Computed values

NbMoN2 in P-3m1, +3% biaxial strain in the (11-20) plane, other dimensions held
functional: WC
N(E) within ~0.2 eV of EF: 0.437 states/eV per atom

hexagonal GaHgSeTe in No. 187, cell parameters taken from InGaSeTe
functional: PBE+D3(BJ)
N(E) within ~0.2 eV of EF: 0.533 states/eV per atom

tetragonal intermetallic Co4Al3Fe in No. 123, (100) biaxial strain, ε = +1%
functional: PBE
N(E) within ~0.2 eV of EF: 0.375 states/eV per atom
near-EF spin polarization: 50.87 %
largest local magnetic moment (spin contribution): 2.795 μ_B
strain energy: 1.502 meV per atom
half-trace of the in-plane stress tensor (compression negative): 2.301 GPa

trigonal NiS3SeW in No. 156, external pressure of 3 GPa
functional: LDA
N(E) within ~0.2 eV of EF: 0.434 states/eV per atom

NbMo3 in Cmmm
functional: LDA
N(E) within ~0.2 eV of EF: 0.517 states/eV per atom
⟨vF⟩: 7.082 10⁵ m/s

cubic lanthanum iron oxide LaFeO3 in No. 221
functional: r2SCAN
N(E) within ~0.2 eV of EF: 0.334 states/eV per atom
near-EF spin polarization: -43.01 %
largest local magnetic moment (spin contribution): 3.277 μ_B
measured: LaFeO3 (Pnma): ordered moment = 4.65 μB (for Fe, 43 K, neutron powder diffraction)

fluorite-type Ga2Pt in No. 225
functional: PBEsol
N(E) within ~0.2 eV of EF: 0.375 states/eV per atom
⟨vF⟩: 10.72 10⁵ m/s

rock-salt HfN in No. 225
functional: PBE
N(E) within ~0.2 eV of EF: 0.312 states/eV per atom
⟨vF⟩: 10.70 10⁵ m/s

YAu in Pm-3m, on the lattice of YCu
functional: PBEsol
N(E) within ~0.2 eV of EF: 0.630 states/eV per atom
⟨vF⟩: 6.296 10⁵ m/s
unscreened plasma energy averaged over polarisation directions: 6.000 eV
directionally averaged resistivity–mean free path product: 9.659 10⁻¹⁶ Ω m²

dhcp Au
functional: PBEsol
N(E) within ~0.2 eV of EF: 0.295 states/eV per atom
⟨vF⟩: 12.91 10⁵ m/s

L12 MnPt3 in No. 221, external pressure of 6 GPa
functional: LDA
N(E) within ~0.2 eV of EF: 0.903 states/eV per atom
⟨vF⟩: 3.741 10⁵ m/s
near-EF spin polarization: 34.19 %
largest local magnetic moment (spin contribution): 3.626 μ_B
measured: MnPt3 (Pm-3m) at ambient pressure: ordered moment = 3.72 μB (for Mn, Mn site, incompletely ordered alloy, polarized neutron diffraction)

SnReSe4 in P-6m2, +1.2% shear strain between [11-20] and [1-100]
functional: optB88-vdW
N(E) within ~0.2 eV of EF: 0.565 states/eV per atom
strain energy: 0.254 meV per atom
shear stress σs: 0.281 GPa

4H-Ag
functional: r2SCAN
N(E) within ~0.2 eV of EF: 0.259 states/eV per atom
⟨vF⟩: 14.37 10⁵ m/s

shandite Ni3S2Sn2, (10-10) biaxial strain, ε = -1%
functional: rev-vdW-DF2
N(E) within ~0.2 eV of EF: 0.482 states/eV per atom

cubic titanium nitride TiN in No. 225, cell parameters taken from ZrN
functional: RPBE
N(E) within ~0.2 eV of EF: 0.632 states/eV per atom
⟨vF⟩: 5.126 10⁵ m/s
G_Hill: 72.51 GPa
modulus of elasticity (Hill average): 167.0 GPa
elastic modulus C11: 126.5 GPa
elastic modulus C12: 56.66 GPa
measured: unstrained TiN (NaCl type, Fm-3m): Young's modulus = 390 GPa; unstrained TiN (cubic, Fm-3m): shear modulus = 192 GPa

hexagonal CLi6Te in No. 187
functional: r2SCAN
N(E) within ~0.2 eV of EF: 0.083 states/eV per atom

monoclinic intermetallic Ni3Cu3Sn2 in No. 6, [100] axis strained uniaxially by -3%
functional: revPBE+SOC
N(E) within ~0.2 eV of EF: 0.492 states/eV per atom

tetragonal lanthanum cadmium indium carbide La6CdInC2 in No. 123
functional: AM05
N(E) within ~0.2 eV of EF: 1.015 states/eV per atom

cubic intermetallic Cs3Sr in No. 221
functional: LDA
N(E) within ~0.2 eV of EF: 1.335 states/eV per atom
⟨vF⟩: 2.893 10⁵ m/s
G_Hill: 1.82 GPa
modulus of elasticity (Hill average): 4.68 GPa
elastic modulus C11: 4.47 GPa
elastic modulus C12: 3.21 GPa

tetragonal ordered W0.5Mo0.5O3 in No. 123, external pressure of 16 GPa
functional: PBEsol
N(E) within ~0.2 eV of EF: 0.061 states/eV per atom

Cu3AsSe4 in I-42m, +1.5% uniaxial strain along [100]
functional: r2SCAN
N(E) within ~0.2 eV of EF: 0.259 states/eV per atom
strain energy: 0.675 meV per atom
applied uniaxial stress (σ > 0 for tension): 0.713 GPa

tetragonal intermetallic TiWRu2 in No. 123
functional: PBE
N(E) within ~0.2 eV of EF: 0.721 states/eV per atom
⟨vF⟩: 4.440 10⁵ m/s

SrIn2 in P6/mmm
functional: LDA
remark: doubtful: it relaxed to a cell whose proportions differ from the given one's by over 8%
N(E) within ~0.2 eV of EF: 0.487 states/eV per atom
⟨vF⟩: 7.477 10⁵ m/s
G_Hill: 25.77 GPa
modulus of elasticity (Hill average): 63.61 GPa
elastic modulus C11: 93.64 GPa
elastic modulus C12: 30.45 GPa

AgIn in C2/m
functional: LDA
N(E) within ~0.2 eV of EF: 0.323 states/eV per atom
⟨vF⟩: 12.07 10⁵ m/s